ε-InSe, +3.6% uniaxial strain along [11-20] by evGW0@r2SCAN -> theoretical lowest direct band-gap energy E_dir 1.138 eV; vs observed: unstrained InSe (P-6m2): band gap = 1.31 eV (4 K, near-band-edge photoluminescence peak)
Ge2S3H2 (R-3, #148), -1.5% biaxial strain in the (0001) plane by MN12-SX -> theoretical lowest direct band-gap energy E_dir 3.273 eV
MgHg2Pb2Se5 (I-4m2, #119) by HSE06 -> theoretical lowest direct band-gap energy E_dir 1.402 eV
C4H3Cl2NS (P21/c, #14), at 1.5 GPa by HSE06+D3(BJ) -> theoretical lowest direct band-gap energy E_dir 4.064 eV, reciprocal of the direction-averaged inverse hole effective mass 2.178 m_e
Ge2BiNbO6 (R3), on the lattice of Sn2BiNbO6 by B1WC -> theoretical lowest direct band-gap energy E_dir 3.386 eV
C5H5NTe3 (P-1, #2), at 4.5 GPa by HSE06+D3(BJ) -> theoretical lowest direct band-gap energy E_dir 0.691 eV
Be3Hg3SeTe5 (P3m1, #156) by HSEsol -> theoretical lowest direct band-gap energy E_dir 0.309 eV, reciprocal of the direction-averaged inverse hole effective mass 0.200 m_e
3R-MoS2, +1.5% shear strain between [1-100] and [0001] by r2SCAN50 -> theoretical lowest direct band-gap energy E_dir 4.527 eV
PbMg2Se2Te (Immm), +2.25% uniaxial strain along [001] by GLLB-SC -> theoretical lowest direct band-gap energy E_dir 1.917 eV
C11H20N2O3 (P1) by optB86b-vdW -> theoretical lowest direct band-gap energy E_dir 4.736 eV
chalcopyrite-type ZnSnP2, +3% biaxial strain in the (110) plane by HSE06 -> theoretical lowest direct band-gap energy E_dir 1.229 eV, strain-induced change in total energy 18.95 meV per atom, direction-averaged in-plane stress σip (positive for tension) 4.403 GPa; vs observed: unstrained ZnSnP2 (chalcopyrite, I-42d): band gap = 1.66 eV (at Γ)
SrZrN2 (I-42d, #122), at 3 GPa by LDA -> theoretical lowest direct band-gap energy E_dir 2.449 eV
Cs2InF5 (P4/mmm, #123) by HSE06 -> theoretical lowest direct band-gap energy E_dir 7.040 eV
InAl5As3P3 (P3m1, #156), at 6 GPa by r2SCAN50 -> theoretical lowest direct band-gap energy E_dir 4.703 eV
Al3Ga3S6TeSe2 (Cm), +3% biaxial strain in the (001) plane by LDA -> theoretical lowest direct band-gap energy E_dir 0.574 eV
Ag2SnCl6 (R-3, #148), -1% biaxial strain in the (0001) plane by rSCAN -> theoretical lowest direct band-gap energy E_dir 2.275 eV